Calculated properties

Compound & Symmetry & System & lab value & Theory & Remark & Result \\
\hline
W$_{3}$Ti$_{2}$Si$_{2}$C$_{7}$ & R3m, No. 160 & at 3 GPa & - & PET-OMAD-S (machine-learned potential) & - & atomic volume 11.9 Å^3/atom \\
ordered W$_{0.25}$Mo$_{0.75}$S$_{0.5}$Se$_{1.5}$ & P3m1, No. 156 & - & - & r2SCAN+D3(BJ) & - & D$_{calc}$ 7.060 g/cm3; average nearest-neighbour interatomic distance 2.487 Å; a-axis length 3.267 Å; unit-cell parameter c 25.68 Å; average of the 6 shortest interatomic distances from the W site 2.524 Å \\
PbCuTiH$_{6}$ (lead copper titanium hydride) & F$\bar{4}$3m, No. 216 & - & - & PET-OMat-S (machine-learned potential) & - & lowest q = 0 optical phonon frequency ν$_{opt}$ (minus sign if imaginary) 90.86 cm-1 \\
LaRhH$_{6}$ (lanthanum rhodium hydride) & R$\bar{3}$m, No. 166 & - & - & vdW-DF3-opt1 & - & calculated band gap 1.81 eV \\
Ge5Si5C2 & Cm & +1.6% uniaxial strain along [010] & - & BLYP & - & DOS within ~0.4 eV of E$_{F}$ 0.108 states/eV per atom \\
Zr-Cr-W compound Zr$_{10}$CrW & P$\bar{1}$, No. 2 & - & - & r2SCAN & - & a-axis length 5.788 Å; lattice parameter b 6.785 Å; unit-cell parameter c 7.693 Å; D$_{calc}$ 7.373 g/cm3; average nearest-neighbour interatomic distance 2.839 Å; minimum first-shell coordination distance d$_{min}$ of Zr 2.715 Å \\
CSe2 & Pnma & at 2 GPa & - & HSE06+D3 & - & longest C–neighbour distance in the first coordination sphere 1.686 Å; ΔV/V$_{0}$ -22.90 % \\
LuScSi$_{2}$ (lutetium scandium silicide) & Amm2, No. 38 & - & - & HSE06 & - & DOS within ~0.2 eV of E$_{F}$ 0.397 states/eV per atom; mean magnitude of the group velocity on the Fermi surface 5.823 10⁵ m/s; G$_{H}$ 75.58 GPa; Young's modulus (Voigt–Reuss–Hill average) 182.6 GPa; polycrystalline Poisson's ratio ν (Hill average) 0.208; polycrystalline longitudinal sound velocity 5.838 km s⁻¹ \\
Sr$_{2}$HfH$_{8}$ (strontium hafnium hydride) & C2/m, No. 12 & - & - & PBEsol & - & formation energy -0.27 eV/atom \\
Pt-Cu-Mn compound Pt$_{2}$Cu$_{2}$Mn & R$\bar{3}$m, No. 166 & - & - & PBEsol & not the ground state & bulk modulus 187 GPa \\
Hf-Sn compound Hf$_{2}$Sn & I4/mmm, No. 139 & +3% biaxial strain in the (001) plane & - & r2SCAN+SOC & doubtful: the average over energy may be far from the value at the Fermi level itself, and can even change the other way & DOS within ~0.2 eV of E$_{F}$ 0.489 states/eV per atom \\
SnPbSeTe & I$\bar{4}$m2, No. 119 & - & - & PBEsol & - & atomic volume 30.0 Å^3/atom \\
Bi$_{2}$TeO$_{6}$ & Aea2, No. 41 & - & - & PBEsol & - & CBM effective mass 0.46 m_e \\
vanadium monotelluride & Cmcm, No. 63 & -1% biaxial strain in the (001) plane & - & PBEsol & doubtful & minimum first-shell coordination distance d$_{min}$ of V 2.762 Å; longest V–neighbour distance in the first coordination sphere 2.792 Å \\
Zr-Ni-Cu compound Zr$_{2}$Ni$_{2}$Cu & C2/c, No. 15 & - & - & EAM (force field) & - & atomic volume 14.7 Å^3/atom \\
MgCd3Se4 & P-4m2 & - & - & MACE-MPA-0 (machine-learned potential) & - & atomic volume 29.5 Å^3/atom \\
PdS6Br2 & P-1 & -1% uniaxial strain along [001] & - & r2SCAN+rVV10 & - & strain energy per atom 0.162 meV/atom; uniaxial stress (tension positive) -0.198 GPa \\
Pt5Cd & Cmmm & - & - & PBEsol & - & calculated band gap 0.00 eV \\
C$_{6}$H$_{18}$Si$_{2}$Po & C2/c, No. 15 & - & - & PBE0 & - & calculated band gap 4.99 eV \\
Si2CN4 & Aea2 & +0.5% uniaxial strain along [010] & - & DD-RSH-CAM & - & calculated band gap 7.41 eV \\
ordered In$_{0.2}$Ga$_{0.8}$As$_{0.6}$Sb$_{0.4}$ & R3m, No. 160 & - & - & SOGGA & doubtful: it includes the strain energy of another functional's geometry & formation energy -0.14 eV/atom \\
Ba$_{3}$SrTa$_{2}$O$_{9}$ (barium strontium tantalum oxide) & P6$_{3}$/m, No. 176 & - & - & r2SCAN & - & calculated band gap 4.64 eV \\
ZrSiGe2 & Pmm2 & - & - & TASK & - & DOS within ~0.2 eV of E$_{F}$ 0.113 states/eV per atom \\
Cs3RbOCl2 & Immm & - & - & DSH & - & calculated band gap 3.81 eV \\
NiAs-type palladium monotelluride & - & +3.38% shear strain between [1-100] and [0001] & unstrained PdTe (P63/mmc): band gap 0 eV (a metal, no gap) & HSE03 & - & calculated band gap 0.00 eV \\
Lu$_{3}$O (lutetium oxide) & P6$_{3}$/mcm, No. 193 & - & - & r2SCAN & - & DOS within ~0.2 eV of E$_{F}$ 0.843 states/eV per atom \\
Ag$_{2}$CdSiS$_{2}$Se$_{2}$ & C2, No. 5 & +1.6% biaxial strain in the (001) plane & - & HSE06 & - & atomic volume 24.3 Å^3/atom \\
Ta-Pd compound TaPd$_{7}$ & Fm$\bar{3}$m, No. 225 & - & - & mBEEF & - & formation energy -0.27 eV/atom \\
fct CoPt & - & -1.5% biaxial strain in the (001) plane & CoPt (P4/mmm): ordered moment 1.7 μB (for Co, on a powder) & OFR2 & - & DOS within ~0.2 eV of E$_{F}$ 0.855 states/eV per atom; mean magnitude of the group velocity on the Fermi surface 4.365 10⁵ m/s; spin polarisation near the Fermi level -57.36 %; largest local spin magnetic moment μ$_{spin}$ 1.891 μ_B; direction-averaged in-plane stress σ$_{ip}$ (positive for tension) -7.016 GPa \\
orthorhombic lanthanum lutetium oxide & - & -3.6% biaxial strain in the (100) plane & - & r2SCAN & - & longest O–neighbour distance in the first coordination sphere 2.506 Å; out-of-plane strain ε$_{⊥}$ for the (100) orientation 3.258 % \\
molybdenum(IV) selenide & P2$_{1}$/m, No. 11 & - & MoSe2 (2H, P63/mmc): band gap 1.1 eV (indirect) & HSE06+D3(BJ) & - & calculated band gap 0.00 eV \\
sodium metatantalate & Pnma, No. 62 & at 3 GPa & NaTaO3 (Pnma) at ambient pressure: density 7.127 g/cm³ (single crystal); NaTaO3 (perovskite, slightly distorted cubic, Pnma): a = 3.88 Å (298 K, pseudocubic cell, on the paper's own axes) & PBEsol & - & a-axis length 5.110 Å; lattice parameter b 10.38 Å; unit-cell parameter c 4.659 Å; D$_{calc}$ 6.768 g/cm3; average nearest-neighbour interatomic distance 1.991 Å \\